{"compound": "Cd2PbSe4Zn", "space_group": "#6", "method": "DFT (PBEsol)", "transverse elastic wave velocity in the polycrystal [km s⁻¹]": 1.253, "elastic-constant Debye temperature TD [K]": 139.1}
{"compound": "Nb2O7Sr2", "space_group": "#12", "method": "DFT (PBEsol)", "G_VRH [GPa]": 23.43, "modulus of elasticity (Hill average) [GPa]": 64.28, "Poisson's ratio (Voigt–Reuss–Hill average)": 0.371, "polycrystalline longitudinal elastic wave velocity vl [km s⁻¹]": 5.309, "transverse elastic wave velocity in the polycrystal [km s⁻¹]": 2.400, "elastic-constant Debye temperature TD [K]": 310.0}
{"compound": "InLu2S", "space_group": "#166", "method": "SOGGA", "density of states within about 0.2 eV of the Fermi energy [states/eV per atom]": 0.385, "average Fermi velocity [10⁵ m/s]": 5.768}
{"compound": "TaNbMo4", "space_group": "P-3m1", "method": "DFT-LDA", "density of states within about 0.2 eV of the Fermi energy [states/eV per atom]": 0.472}
{"compound": "C2F6O6SSeZn", "space_group": "#146", "method": "SevenNet-0+D3(BJ) (machine-learned potential)", "formation enthalpy [eV atom⁻¹]": -1.29}
{"compound": "MgS", "space_group": "#194", "system": "using the MgSe cell parameters", "method": "vdW-DF-C09", "theoretical energy gap [eV]": 2.50}
{"compound": "Ga2MgN4Sn", "space_group": "#121", "method": "N12", "average electron effective mass [m_0]": 0.15}
{"compound": "RhTi3", "space_group": "#223", "system": "using the Ti3Au cell parameters", "method": "HSE06 hybrid DFT", "theoretical energy gap [eV]": 0.00}
{"compound": "AgTi", "space_group": "#51", "system": "biaxially strained by +2.4% in the (010) plane, cell otherwise fixed", "method": "r2SCAN meta-GGA", "remark": "doubtful", "elastic strain energy [meV/atom]": 14.37}
{"compound": "V5Mo", "space_group": "P-3m1", "system": "-1.2% biaxial strain in the (0001) plane", "method": "WC", "theoretical energy gap [eV]": 0.00}
{"compound": "AlGa2In5N8", "space_group": "#1", "method": "r2SCAN meta-GGA", "V/N [Å3/atom]": 13.7}
{"compound": "Na2NiSnTe4", "space_group": "#82", "method": "HSE06 hybrid DFT", "V/N [Å3/atom]": 30.8}
{"compound": "CZr2", "space_group": "#164", "system": "using the Nb2C cell parameters", "method": "HSE06 hybrid DFT", "remark": "without LO-TO splitting", "highest phonon wavenumber at q = 0 (without LO–TO splitting) [cm^-1]": 650}
{"compound": "orthorhombic Sb2Se3", "space_group": "#62", "system": "under biaxial strain of -1% in the (100) plane", "method": "r2SCAN+D3(BJ)", "V/N [Å3/atom]": 27.4, "expt.": "unstrained Sb2Se3 (Pnma): volume = 26.92 Å³/atom (diffraction)"}
{"compound": "Zr2Ni2GeSi", "space_group": "P4mm", "method": "DFT (PBEsol)", "compression modulus [GPa]": 164}
{"compound": "Mg2O3Zn", "space_group": "#139", "method": "AM05", "V/N [Å3/atom]": 9.6}
{"compound": "Be2S2SeTe3Zn4", "space_group": "#5", "method": "PET-MAD-S 1.6 (machine-learned potential)", "G_VRH [GPa]": 34.53, "modulus of elasticity (Hill average) [GPa]": 87.23, "highest zone-center phonon frequency of the computed cell [cm^-1]": 497.5, "ΔH_mix relative to BeZn2SSe2 (Imm2) and BeZn2STe2 (Imm2) [meV/atom]": 6.756, "Poisson's ratio (Voigt–Reuss–Hill average)": 0.263, "polycrystalline longitudinal elastic wave velocity vl [km s⁻¹]": 4.644}
{"compound": "AlAs2B", "space_group": "#115", "system": "under biaxial strain of -0.5% in the (001) plane", "method": "AM05", "elastic strain energy [meV/atom]": 0.481, "direction-averaged in-plane stress σip (positive for tension) [GPa]": -0.860}
{"compound": "Cu4SnGeS6", "space_group": "Cm", "system": "+3% biaxial strain in the (100) plane", "method": "DFT (PBEsol)", "remark": "without LO-TO splitting", "highest phonon wavenumber at q = 0 (without LO–TO splitting) [cm^-1]": 339}
{"compound": "Cd3In2GaP3Se3", "space_group": "Cm", "system": "+1.6% biaxial strain in the (010) plane, other dimensions held", "method": "PET-OMat-S (machine-learned potential)", "lowest q = 0 optical phonon frequency ν_opt (minus sign if imaginary) [cm^-1]": 47.02}
{"compound": "Cl2Cs2I2Mg", "space_group": "#139", "system": "uniaxial strain ∥ [100]: -2.25%, transverse dimensions constant", "method": "DFT-LDA", "theoretical energy gap [eV]": 3.25}
{"compound": "GaMg4Pd", "space_group": "#97", "method": "PET-OMat-S (machine-learned potential)", "elastic modulus C44 [GPa]": 30.30, "Poisson's ratio (Voigt–Reuss–Hill average)": 0.321}
{"compound": "GaNaSe2", "space_group": "#122", "method": "DFT (PBEsol)", "V/N [Å3/atom]": 26.1}
{"compound": "AsMg2N3", "space_group": "#36", "method": "r2SCAN meta-GGA", "average electron effective mass [m_0]": 0.29}
{"compound": "STe2Zn3", "space_group": "#9", "method": "PET-OMAD-S (machine-learned potential)", "compression modulus [GPa]": 56}
{"compound": "Pd2Ag2Zn", "space_group": "I4/mmm", "method": "r2SCAN meta-GGA", "density of states within about 0.2 eV of the Fermi energy [states/eV per atom]": 0.231}
{"compound": "Ba2H3Br", "space_group": "P-3m1", "system": "on the lattice of Ba2H3I", "method": "HSE06 hybrid DFT", "theoretical Eg (direct) [eV]": 3.352}
{"compound": "AgInTe2", "space_group": "#12", "method": "DFT-LDA", "density of states within about 0.4 eV of the Fermi energy [states/eV per atom]": 0.490}
{"compound": "AuPd3W2", "space_group": "#25", "method": "HSE06 hybrid DFT", "density of states within about 0.2 eV of the Fermi energy [states/eV per atom]": 0.405}
{"compound": "C2Lu3", "space_group": "#164", "method": "r2SCAN meta-GGA", "V/N [Å3/atom]": 19.0}
{"compound": "PtTiZr", "space_group": "#129", "method": "HSE06 hybrid DFT", "V/N [Å3/atom]": 17.9}
{"compound": "In2AsN", "space_group": "P4/mmm", "system": "at 2 GPa", "method": "r2SCAN meta-GGA", "density of states within about 0.2 eV of the Fermi energy [states/eV per atom]": 0.411, "average Fermi velocity [10⁵ m/s]": 5.152}